Pt3Cd (P4/mmm) (in the unit cell of Pt3Au) was studied in rev-vdW-DF2, where its density of states within about 0.2 eV of the Fermi energy equals 1.118 states/eV per atom and its Fermi-surface average of vF equals 3.539 10⁵ m/s.
ordered Nb0.2Ta0.8 (I4/mmm) was studied in r2SCAN+SOC, where its density of states within about 0.2 eV of the Fermi energy equals 1.333 states/eV per atom.
ordered Hf0.5Ti0.5Se2 (P2/m) was studied in optB88-vdW, where its density of states within about 0.2 eV of the Fermi energy equals 0.204 states/eV per atom.
Within LDA (VWN), Pd (Fm-3m) (+2.4% uniaxial strain along [110]) is found to have a density of states within about 0.2 eV of the Fermi energy of 2.245 states/eV per atom, a Fermi-surface average of vF of 2.917 10⁵ m/s, a directionally averaged bare plasma frequency of 7.321 eV and a direction-averaged ρλ of 4.092 10⁻¹⁶ Ω m². Measurements on unstrained Pd (Fm-3m) find a plasma energy of 5.46 eV (Drude fit by eye to infrared optical constants).